Formula  Space group  System  Theory  Remark  Volume [Å³ per atom]  measured
Ti2Rh2Co3Ni  Fmmm  -  r²SCAN  -  12.1  -
TiVZn$_4$  F-43m  -  r²SCAN  not the ground state  14.4  -
BaB$_2$PbO$_6$  R-3  -  r²SCAN  -  13.7  -
YTeH  P-6m2  -1.2% uniaxial strain parallel to [0001]  r²SCAN  -  19.5  -
ZnCd$_2$Al$_3$Bi$_3$Se$_3$  Cm  -  GGA-PBEsol  -  28.9  -
WRu$_2$Ni  I4/mmm  -  AM05  -  13.1  -
LiInSnTe$_3$Se  P1  -  GGA-PBEsol  -  31.7  -
Pt$_2$AgZn  Pmmm  -  DFT-LDA  -  14.6  -
MgZn$_3$Te$_4$  Pm  -  HSE  -  30.2  -
Cs$_2$CdSnI$_6$  Fm-3m  -  HSE  -  45.8  -
RuB2-type osmium diboride  -  under 1.5 GPa pressure  r²SCAN  -  9.1  OsB2 (Pmmn) at ambient pressure: volume 9.18 Å³/atom (diffraction)
BaSrAuZn  R3m  -  HSE  -  38.2  -
GeSi$_3$  P-4m2  -  r²SCAN  -  20.7  -
Ge$_3$Si$_2$C  Imm2  -  HSE  -  17.6  -
SnSiC  P-3m1  -3% uniaxial strain parallel to [1-100]  SevenNet-0 (machine-learned potential)  -  20.1  -
MoAl  P4/nmm  -  r²SCAN  -  15.2  -
Mo2Ag2Cu  I4mm  -  r²SCAN  -  15.2  -
rhodium aluminide  P4/mmm  -  r²SCAN  -  13.2  -
Al4N3P  P-43m  -  r²SCAN  -  12.6  -
Ga$_2$PSb  Cm  -  r²SCAN  -  24.2  -
Mn$_2$NiPt$_9$  P-3m1  -  HSE  doubtful  14.9  -
Hf$_2$Ge$_2$SeS  P4mm  -  PET-OMat-S (machine-learned potential)  -  18.3  -
PdNiSn4  R-3m  -  BEEF-vdW  -  22.7  -
Ge4SSe2Te  P4/mmm  -  PET-OMat-S (machine-learned potential)  -  23.3  -